crystal  space group  case  method  remark  result  measured
CuGa$_{2}$S$_{4}$  P$\bar{3}$m1  -  rVV10  -  calculated E$_{gap}$ 0.00 eV  -
Y$_{3}$In$_{2}$N$_{5}$  Immm  -  DFT-LDA  -  conduction-band effective mass 0.13 m_e  -
La$_{2}$Ti$_{2}$SiO$_{9}$  C2/m  -  HSE06 hybrid DFT  -  calculated E$_{gap}$ 4.25 eV  -
SnTeS$_{4}$  P2/m  +3% shear strain between [100] and [010]  GW (G0W0 from r²SCAN)  -  calculated E$_{gap}$ 1.37 eV  -
MgNi$_{2}$  Pnma  -  DFT (PBEsol)  without LO-TO splitting  top zone-centre optical mode 365 cm^-1  -
ordered Sn$_{0.125}$Si$_{0.875}$C  R3m  +2% biaxial strain in the (0001) plane, other dimensions held  DFT (PBEsol)  -  hole effective mass m$_{h}$* harmonically averaged over directions 0.619 m_e; strain energy per atom 14.29 meV per atom; avg. in-plane stress (+ = tension) 10.04 GPa  -
UCoP$_{2}$  P4/nmm  +3% uniaxial strain along [001]  MGGAC  doubtful  density of states within about 0.2 eV of the Fermi energy 0.568 states/eV per atom; electron spin polarization in an energy window around E$_{F}$ 49.49 %; maximum atom-resolved spin moment 2.049 μ_B  -
hexagonal chromium disilicide  -  -1% uniaxial strain along [0001]  r2SCAN meta-GGA  -  mean strain normal to the load axis 0.223 %  -
vanadium aluminum carbide MAX phase  -  -  PBEsol+DMFT  -  maximum dynamically screened moment of a d shell in the paramagnetic state 0.073 μ_B; instantaneous d-shell moment (maximum over sites) 1.790 μ_B; quasiparticle mass enhancement 1.212  -
LaRuGe$_{3}$  I4mm  on the lattice of LaFeGe3  DFT-LDA  -  density of states within about 0.2 eV of the Fermi energy 0.372 states/eV per atom  -
TiAu$_{2}$  P6/mmm  -  DFT (PBEsol)  -  average volume per atom 16.8 Å3/atom  TiAu2 (I4/mmm): volume 16.74 Å³/atom (diffraction)
Pb3TaTi2O9  P-3m1  on the lattice of Ba3TaTi2O9  r2SCAN meta-GGA  -  density of states within about 0.4 eV of the Fermi energy 0.264 states/eV per atom  -
DyAuPd4  F-43m  -  HSE06 hybrid DFT  -  magnetic moment per atom 0.74 μB per atom  -
Ba$_{2}$Lu$_{2}$O$_{5}$  Ima2  +0.75% biaxial strain in the (100) plane  MACE-MPA-0 (machine-learned potential)  -  average volume per atom 18.3 Å3/atom  -
Hf3SSe3Te2  Cm  +1.6% biaxial strain in the (100) plane  r²SCAN+D3(BJ)  -  strain energy per atom 2.510 meV per atom; avg. in-plane stress (+ = tension) 0.964 GPa  -
Ga$_{3}$PAs$_{2}$  C2/m  C2/m order with 50% unlike pairs  GFN1-xTB (tight binding)  doubtful  E − E(C2/m order, 56% unlike pairs) -0.150 meV per atom  -